Crystal, Symmetry, Case, Functional, Result, measured
SmTlPb2, P4/mmm, element: Pb, "r2SCAN, with a core hole", average Pb 4f7/2 core-electron binding energy (CEBE) in the core-hole approach 136.60 eV; span of 4f7/2 XPS binding energies over all lead sites 0.00 eV, -
PtMg2H, I4/mcm, -, PBE, volume 14.6 A^3/atom, -
K2CoO2, Ibam, -, r2SCAN, highest magnetic moment on any atom 2.31 μ_B; magnetization 0.00 T; E(lowest non-FM order) − E(FM) -35 meV per magnetic atom, -
Bi3Nb2Ta, Cmme, -, PBE, volume 25.5 A^3/atom, -
BiBa2Cs2I3, R-3m, -, r2SCAN+rVV10, total magnetic moment per atom 0.00 μB/atom, -
Al2BaGe2, Pnma, -, r2SCAN, volume 24.1 A^3/atom, volume 23.98 Å³/atom (diffraction)
Cu2TiAl, I4/mmm, -, r2SCAN, formation enthalpy -0.30 eV per atom, -
Ti2MnSi2, P4/mbm, -, PBE, theoretical density 4.84 g cm⁻³; formation energy with respect to competing phases 63 meV per atom; cohesive energy 5.38 eV per atom; Fermi-level density of states 0.55 per eV per atom, -